crystal & symmetry & case & theory & remark & result & lab value \\
\hline
Li$_{2}$NbOsS$_{6}$ & No. 146 & - & DFT (LDA) & - & heat of formation -0.8 eV per atom & - \\
SbNbO4 & Pnna & - & PET-OMAD-S+D3(BJ) (machine-learned potential) & - & atomic volume 13 Å^3/atom & SbNbO4 (Pna21): volume = 13.47 Å³/atom (diffraction) \\
PtCu & No. 99 & under uniaxial strain of -3% in the [100] direction & DFT (LDA) & - & atomic volume 13 Å^3/atom & - \\
TiAsCl & No. 156 & (0001) in-plane biaxial strain of +1% & PBE+D3(BJ) & - & relative change in the (0001) interplanar spacing -0.437 % & - \\
orthorhombic GeS & No. 62 & under uniaxial strain of -2% in the [010] direction & HSE06@PBE & - & calculated smallest valence-to-conduction band gap at the same k-point 1.697 eV & unstrained GeS (Pnma): smallest direct gap = 1.7 eV (single crystal, 20 K, photoreflectance) \\
NiAs-type SnCu & P63/mmc & - & DFT-PBE & - & atomic volume 19 Å^3/atom & volume = 19.33 Å³/atom (diffraction) \\
In$_{5}$AsSb$_{4}$ & No. 160 & - & DFT-PBE & - & atomic volume 35 Å^3/atom & - \\
A15 Zr$_{3}$Sn & - & - & DFT-PBEsol & - & atomic volume 22 Å^3/atom & volume = 22.31 Å³/atom (diffraction) \\
δ-NbN & - & - & DFT-r2SCAN & - & atomic volume 11 Å^3/atom & volume = 10.47 Å³/atom (diffraction) \\
ZrNbCN & R3m & - & DFT-PBEsol & - & heat of formation -1.2 eV per atom & - \\
NbMoS$_{3}$Se & No. 156 & under uniaxial strain of +1% in the [1-100] direction & PBE+D3(BJ) & - & lattice parameter a 3.280 Å; c lattice constant 12.06 Å; ρ 5.412 g/cm3; nearest-neighbor distance averaged over all atoms 2.453 Å; minimum distance from Se to its nearest neighbors 2.534 Å; longest Se–neighbour distance in the first coordination sphere 2.542 Å & - \\
Fe$_{3}$CoPtNi & No. 99 & (001) plane strained biaxially by +1%, remaining dimensions unchanged & SevenNet-l3i5 (machine-learned potential) & - & strain energy 1.871 meV/atom; half-trace of the in-plane stress tensor (compression negative) 2.322 GPa & - \\
Al$_{4}$PAs$_{2}$Sb & No. 8 & - & DFT-PBE & - & atomic volume 25 Å^3/atom & - \\
GeSi3O8 & C2/m & - & revTPSS & - & heat of formation -2.5 eV per atom & - \\
Ca3Sc2N4 & C2/c & - & DFT-PBE & - & m$_{h}$* (harmonic average over directions) 1.571 mₑ & - \\
SrRuO$_{3}$ & No. 12 & (100) in-plane biaxial strain of +1% & DFT-PBE & - & longest Ru–neighbour distance in the first coordination sphere 2.019 Å; relative change in the (100) interplanar spacing -1.643 % & - \\
SnGeSi$_{2}$O$_{8}$ & No. 1 & +1.5% [001] uniaxial strain, lateral dimensions fixed & rigid-ion Morse (force field) & doubtful & uniaxial normal stress (compression negative) 0.625 GPa & - \\
Mg5ZnO6 & P31m & +3% biaxial strain in the (10-10) plane, other dimensions held & DFT-PBEsol & - & strain energy 16.40 meV/atom; half-trace of the in-plane stress tensor (compression negative) 7.292 GPa & - \\
YSc$_{3}$AlInAs$_{6}$ & No. 25 & - & SevenNet-l3i5 (machine-learned potential) & - & heat of formation -0.9 eV per atom & - \\
ScAlO$_{3}$ & No. 161 & (0001) in-plane biaxial strain of -0.8% & rigid-ion Morse (force field) & - & strain energy 1.990 meV/atom; half-trace of the in-plane stress tensor (compression negative) -3.991 GPa & - \\
InGa2P3 & P3m1 & +1.5% biaxial strain in the (0001) plane & HSE06@PBE & - & calculated smallest valence-to-conduction band gap at the same k-point 1.695 eV & - \\
cubic CsGeCl$_{3}$ & No. 221 & - & DFT-PBE & - & m$_{h}$* (harmonic average over directions) 0.066 mₑ & - \\
γ′-AlNi$_{3}$ & No. 221 & - & WC & - & net spin moment 0.1 μB/atom & saturation moment per atom = 0.0563 μB (magnetization measurement) \\
LuTaO$_{4}$ & No. 4 & - & DFT-PBE & - & G$_{Hill}$ 85.28 GPa; E$_{Hill}$ 219.4 GPa; ν (Hill average) 0.286; longitudinal wave speed c$_{L}$ in a polycrystal 5.412 km/s; v$_{t}$ (polycrystal) 2.960 km/s & - \\